At the DFT (PBEsol) level, wurtzite-structure BeO with 50% of its cation sites occupied by Zn (stress-free, one quasi-random Be24Zn24O48 cell) (remark: not checked against measurements) shows a cell length a of 2.969 angstrom and a c-axis lattice parameter of 4.772 angstrom.

According to r2SCAN+rVV10, layered hexagonal (held flat) Al0.75Sc0.25N with Hf on 8.33% of the cation sites and C on 8.33% of the anion sites (stress-free, one quasi-random Al32Sc12Hf4C4N44 cell) (remark: not checked against measurements) has a cell length a of 3.437 angstrom and a c-axis lattice parameter of 4.343 angstrom.

According to DFT-LDA, rock salt Al0.75Sc0.25N with B on 8.33% of the cation sites (stress-free, one quasi-random Al32Sc12B4N48 cell) (remark: not checked against measurements) has a cell length a of 4.145 angstrom.

According to r2SCAN meta-GGA, rock salt-type Al0.83Sc0.17N:Y (12.5% of cations) (stress-free, one quasi-random Al34Sc8Y6N48 cell) (remark: not checked against measurements) has a cell length a of 4.278 angstrom.

According to r2SCAN meta-GGA, Bi3In5 in I4/mcm (remark: without dispersion, so weakly bound layers or chains may lie too far apart) has a cell length a of 8.443 angstrom and a c-axis lattice parameter of 12.962 angstrom. Measurements on it find a = 8.544, c = 12.68 Å (X-ray powder diffraction).

According to r2SCAN meta-GGA, Ca-doped polar orthorhombic ZrO2 (Pca2₁) with Ca on 3.12% of cation sites and charge-compensating vacancies on 1.56% of O sites ((001) film at +2% biaxial strain, one quasi-random Zr31CaO63 cell) (remark: not checked against measurements) has a cell length a of 5.394 angstrom, a cell parameter b of 5.177 angstrom and a c-axis lattice parameter of 5.060 angstrom.

At the r2SCAN+rVV10 level, calcium and vanadium co-doped AlN, hexagonal BN-like polymorph with planarity enforced, 8.33% and 4.17% of cation sites respectively (stress-free, one quasi-random Al42Ca4V2N48 cell) (remark: not checked against measurements) shows a cell length a of 3.343 angstrom and a c-axis lattice parameter of 4.224 angstrom.

At the r2SCAN meta-GGA level, W-doped polar orthorhombic (Pca2_1) Hf0.5Zr0.5O2 with W on 6.25% of the cation sites and compensating vacancies on 3.12% of the cation sites (stress-free, one quasi-random Zr15Hf14W2O64 cell) (remark: not checked against measurements) shows a cell length a of 5.277 angstrom, a cell parameter b of 5.031 angstrom and a c-axis lattice parameter of 5.069 angstrom.

According to r2SCAN meta-GGA, Ge-doped polar orthorhombic Hf0.5Zr0.5O2 (Pca2₁) with Ge on 3.12% of cation sites (stress-free, one quasi-random Zr16Hf15GeO64 cell) (remark: not checked against measurements) has a cell length a of 5.279 angstrom, a cell parameter b of 5.041 angstrom and a c-axis lattice parameter of 5.073 angstrom.

At the DFT (PBEsol) level, Sc-doped layered hexagonal GaN (25% of cation sites, layers held flat) (stress-free, one quasi-random Ga36Sc12N48 cell) shows a cell length a of 3.417 angstrom and a c-axis lattice parameter of 4.572 angstrom.

At the DFT (PBEsol) level, TiO2 (anatase, 8 f.u.) with In on 1 of the Ti sites and Cl on 1 of the O sites (lowest arrangement found, stress-free, space group Cm, the ideal anatase cell's axes a ≤ b) (remark: not checked against measurements; functionals give different forms of the anatase cell; its symmetry isn't settled) shows an a-axis length of 3.722 angstrom, a unit-cell edge length b of 4.411 angstrom, a c-axis lattice constant of 9.351 angstrom, a volume per formula unit of 38.38 Å^3 and a maximum lattice angle deviation from 90° of 0.8 degrees.

At the r2SCAN+rVV10 level, wz-Al0.75Sc0.25N:Mg,Hf with 8.33% Mg and 8.33% Hf as percentages of all cation sites (stress-free, one quasi-random Al28Sc12Hf4Mg4N48 cell) (remark: not checked against measurements) shows a cell length a of 3.297 angstrom and a c-axis lattice parameter of 4.991 angstrom.

At the DFT-LDA level, layered hexagonal (held flat) GaN with Y on 8.33% of the cation sites (clamped to the wurtzite phase's (0001) plane at -3% biaxial strain, one quasi-random Ga44Y4N48 cell) (remark: not checked against measurements) shows a cell length a of 3.110 angstrom and a c-axis lattice parameter of 5.777 angstrom.

According to r2SCAN+rVV10, polar orthorhombic (Pca21) HfO2 with Sc on 6.25% of the cation sites, compensating vacancies on 1.56% of the O sites and uncompensated vacancies on 3.12% of the O sites (stress-free, one quasi-random Hf30Sc2O61 cell) (remark: not checked against measurements) has a cell length a of 5.223 angstrom, a cell parameter b of 5.013 angstrom and a c-axis lattice parameter of 5.040 angstrom.

According to DFT (PBEsol), lithium and gallium co-doped ZnO, hexagonal BN-like polymorph with planarity enforced, 8.33% and 8.33% of cation sites respectively (stress-free, one quasi-random Zn40Li4Ga4O48 cell) (remark: not checked against measurements) has a cell length a of 3.401 angstrom and a c-axis lattice parameter of 4.450 angstrom.

At the r2SCAN+rVV10 level, BaSnO3 (perovskite) ((111) film at -2% biaxial strain, space group R-3m, pseudocubic axes a ≤ b ≤ c) (remark: not checked against measurements) shows an a-axis length of 4.084 angstrom, a unit-cell edge length b of 4.084 angstrom, a c-axis lattice constant of 4.084 angstrom, a volume per formula unit of 68.08 Å^3, a mean interoctahedral B–X–B bond angle of 180.0 degrees and a maximum lattice angle deviation from 90° of 1.3 degrees.

At the r2SCAN+rVV10 level, B-doped layered hexagonal Al0.75Sc0.25N (8.33% of cation sites, layers held flat) (clamped to the wurtzite phase's (0001) plane at -1% biaxial strain, one quasi-random Al32Sc12B4N48 cell) (remark: not checked against measurements) shows a cell length a of 3.174 angstrom and a c-axis lattice parameter of 4.618 angstrom.

At the RPBE level, Ta in Im-3m (under a constant hydrostatic pressure of 8 GPa) shows a cell length a of 3.294 angstrom. Experiment gives Ta (bcc, Im-3m) at ambient pressure a = 3.306 Å (293 K).

According to DFT (PBEsol), rock salt-type GaN:Sc (16.7% of cations) (stress-free, one quasi-random Ga40Sc8N48 cell) has a cell length a of 4.269 angstrom.

According to r2SCAN meta-GGA, wurtzite-structure Ga0.75Sc0.25N with 4.17% of its cation sites occupied by Y (stress-free, one quasi-random Ga34Sc12Y2N48 cell) (remark: not checked against measurements) has a cell length a of 3.302 angstrom and a c-axis lattice parameter of 5.217 angstrom.

At the DFT-LDA level, wurtzite-structure AlN with 16.7% of its cation sites occupied by Gd ((0001) film at 0% biaxial strain, one quasi-random Al40Gd8N48 cell) (remark: not checked against measurements) shows a cell length a of 3.208 angstrom and a c-axis lattice parameter of 5.061 angstrom.

At the r2SCAN meta-GGA level, Au3Rb2 in Immm (axes a < b < c) shows a cell length a of 4.995 angstrom, a cell parameter along the b axis of 5.510 angstrom and a c-axis lattice parameter of 10.589 angstrom. In the lab, Au3Rb2 (Immm) shows a = 4.942, b = 5.442, c = 10.601 Å (diffraction, on the paper's own axes).

At the DFT (PBEsol) level, wurtzite-structure Ga0.75Sc0.25N with 8.33% of its cation sites occupied by Y (stress-free, one quasi-random Ga32Sc12Y4N48 cell) (remark: not checked against measurements) shows a cell length a of 3.327 angstrom and a c-axis lattice parameter of 5.199 angstrom.

At the DFT (PBEsol) level, B3Nb2 in Cmcm shows a cell length a of 3.2821 angstrom, a cell parameter along the b axis of 19.4154 angstrom and a c-axis lattice parameter of 3.1163 angstrom.